Calculated properties

AM05 predicts that wurtzite AlSb (P6$_3$mc, no. 186) has an average volume per atom of 30 A^3/atom. When AlSb (F-43m) is measured, the volume is 28.86 Å³/atom (diffraction).

RPBE predicts that FeIr$_3$Ni$_2$ (P3m1, no. 156) has an average volume per atom of 13 A^3/atom.

PET-OMat-S (machine-learned potential) predicts that ordered Hf$_{0.5}$Zr$_{0.5}$O$_2$ (P$\bar{4}$m2, no. 115) (-3% biaxial strain in the (001) plane) has an average volume per atom of 11 A^3/atom.

r²SCAN gives ordered Ta$_{0.5}$Nb$_{0.5}$Si (R$\bar{3}$m, no. 166) (at 8 GPa) an average volume per atom of 16 A^3/atom.

SevenNet-l3i5 (machine-learned potential) predicts that Mg$_2$Pt$_2$TlHgSi$_2$ (P3m1, no. 156) (+1.6% biaxial strain in the (0001) plane) has an average volume per atom of 21 A^3/atom.

GGA-PBE predicts that Ru$_3$Ni$_3$P$_4$ (Pmm2, no. 25) has an average volume per atom of 13 A^3/atom.

r²SCAN gives NaLaTi2O6 (Fm-3m) (at 12 GPa) an average volume per atom of 11 A^3/atom.

rev-vdW-DF2 gives GeBi$_2$Ga$_2$Te$_7$ (P3m1, no. 156) (at 6 GPa) an average volume per atom of 27 A^3/atom.

r²SCAN+D4 predicts that ordered In$_{0.5}$Al$_{0.5}$N (Pmn2$_1$, no. 31) has an average volume per atom of 13 A^3/atom.

WC gives BaMg$_2$P$_2$ (P$\bar{3}$m1, no. 164) (+0.75% biaxial strain in the (0001) plane) an average volume per atom of 25 A^3/atom.

GGA-PBE predicts that PbB$_2$SnO$_6$ (R$\bar{3}$, no. 148) has an average volume per atom of 13 A^3/atom.

GGA-PBE gives ordered Hg$_{0.5}$Zn$_{0.5}$Se$_{0.5}$Te$_{0.5}$ (Pmm2, no. 25) an average volume per atom of 30 A^3/atom.

GGA-PBEsol gives InGaAlP3 (Imm2) an average volume per atom of 22 A^3/atom.

optB88-vdW predicts that PbMg4Se5 (I4/mmm) (at 3 GPa) has an average volume per atom of 22 A^3/atom.

GGA-PBE gives Ni$_2$AgCuIn$_2$ (Amm2, no. 38) an average volume per atom of 18 A^3/atom.

DFT-LDA predicts that LiAlO$_2$ (R$\bar{3}$m, no. 166) has an average volume per atom of 10 A^3/atom. When LiAlO2 (P41212) is measured, the volume is 10.43 Å³/atom (345 K, diffraction).

MACE-MPA-0 (machine-learned potential) predicts that ZrMg$_2$ (Fd$\bar{3}$m, no. 227) has an average volume per atom of 22 A^3/atom.

RPBE predicts that Pt3Zn3Ge2 (R3m) has an average volume per atom of 18 A^3/atom.

PET-OMat-S (machine-learned potential) gives Ba$_2$SnTiO$_6$ (P4/mmm, no. 123) an average volume per atom of 14 A^3/atom.

vdW-DF-cx predicts that CdI2-type HfSe$_2$ (at 1 GPa) has an average volume per atom of 24 A^3/atom.

PBE+D3(BJ) gives ZrTe$_2$ (P$\bar{3}$m1, no. 164) an average volume per atom of 28 A^3/atom.

MACE-MPA-0+D3(BJ) (machine-learned potential) gives MgSnO$_2$ (P4mm, no. 99) (at 4 GPa) an average volume per atom of 16 A^3/atom.

SevenNet-0 (machine-learned potential) gives AsNbO$_4$ (Pnna, no. 52) an average volume per atom of 14 A^3/atom.

PET-OMat-S (machine-learned potential) predicts that Sr$_2$ZnOsO$_6$ (P4/mmm, no. 123) has an average volume per atom of 13 A^3/atom.